First-principles data

rhodium(III) oxide (Ia$\bar{3}$, cubic); HSE06 hybrid DFT; mean atomic volume: 10.7 Å³ per atom
ordered PtHg$_{0.2}$Zn$_{0.8}$ (P4/m, tetragonal); r2SCAN meta-GGA; mean atomic volume: 14.9 Å³ per atom
LiCaZn$_3$Al$_4$ (P4/mmm, tetragonal); GGA-PBEsol; mean atomic volume: 17.0 Å³ per atom
Hf$_2$ZnN (P6$_3$/mmc, hexagonal); r2SCAN meta-GGA; mean atomic volume: 15.5 Å³ per atom
LaIn14As (P4/mmm); r2SCAN+rVV10; mean atomic volume: 25.9 Å³ per atom
V$_3$Co$_2$PN (Fd$\bar{3}$m, cubic); r2SCAN meta-GGA; mean atomic volume: 10.5 Å³ per atom
Li$_2$Cu$_5$Zn$_5$ (P3m1, trigonal); r2SCAN meta-GGA; mean atomic volume: 12.6 Å³ per atom
AgAsSe (Pnma, orthorhombic); r2SCAN meta-GGA; mean atomic volume: 25.6 Å³ per atom
BaCaLa$_2$O$_2$F$_6$ (Pmma, orthorhombic); r2SCAN meta-GGA; mean atomic volume: 16.3 Å³ per atom
Ag$_3$TaTe$_4$ (P$\bar{4}$3m, cubic); r2SCAN+rVV10; mean atomic volume: 32.0 Å³ per atom
Ti$_2$CH$_2$ (P$\bar{3}$m1, trigonal); optB86b-vdW; mean atomic volume: 8.3 Å³ per atom
LiIn3AlP3TeS (Imm2); r2SCAN+rVV10; mean atomic volume: 24.8 Å³ per atom
C$_{10}$H$_{17}$ (P$\bar{1}$, triclinic); r2SCAN+rVV10; mean atomic volume: 7.5 Å³ per atom
Cs$_4$Hf$_3$O$_7$(O$_2$) (P$\bar{1}$, triclinic); r2SCAN meta-GGA; mean atomic volume: 19.8 Å³ per atom
NaSrBr$_3$ (R3c, rhombohedral); r2SCAN meta-GGA; mean atomic volume: 33.8 Å³ per atom
CuCoO2 (P42/mmc); r2SCAN+U; mean atomic volume: 11.3 Å³ per atom [measured: CuCoO2 (R-3m): volume = 10.05 Å³/atom (diffraction)]
RaPrCuS$_3$ (Cmcm, orthorhombic); r2SCAN+rVV10; mean atomic volume: 25.2 Å³ per atom
CsDySb2Te5 (Pnma); r2SCAN+rVV10; mean atomic volume: 37.0 Å³ per atom
BeBCN$_3$ (P6$_3$/m, hexagonal); r2SCAN meta-GGA; mean atomic volume: 9.5 Å³ per atom
Sr$_2$BiO (P4/nmm, tetragonal); r2SCAN meta-GGA; mean atomic volume: 28.6 Å³ per atom
SiS2F12 (R-3); HSE06+D3; mean atomic volume: 13.9 Å³ per atom
Ti$_4$SnTe (I4mm, tetragonal); r2SCAN+rVV10; mean atomic volume: 19.0 Å³ per atom
BaCa$_2$MgCd$_5$AsP$_5$ (P3m1, trigonal); r2SCAN meta-GGA; mean atomic volume: 23.6 Å³ per atom
BaLa$_2$Sc$_2$Ru$_2$As$_2$O$_5$ (I4/mmm, tetragonal); r2SCAN meta-GGA; mean atomic volume: 16.0 Å³ per atom
KAuBiBr (P4/nmm); optB86b-vdW; mean atomic volume: 33.8 Å³ per atom
Zr$_3$Al$_2$SiN (Fd$\bar{3}$m, cubic); r2SCAN meta-GGA; mean atomic volume: 15.9 Å³ per atom
Ni(ClO3)2 (P21/c); r2SCAN+U; mean atomic volume: 13.9 Å³ per atom
WAl2C2 (P63/mmc), no spin; HSE06 hybrid DFT; mean atomic volume: 11.1 Å³ per atom
CuAuAl2Te4 (I-4); r2SCAN meta-GGA; mean atomic volume: 28.6 Å³ per atom
cubic tricobalt tetroxide; r2SCAN+U; mean atomic volume: 9.4 Å³ per atom [measured: volume = 9.43 Å³/atom (296 K, diffraction)]
BeAlRhSe$_4$ (Imma, orthorhombic); r2SCAN meta-GGA; mean atomic volume: 19.1 Å³ per atom
BaLa$_2$O$_4$ (Fd$\bar{3}$m, cubic); HSE06 hybrid DFT; mean atomic volume: 20.5 Å³ per atom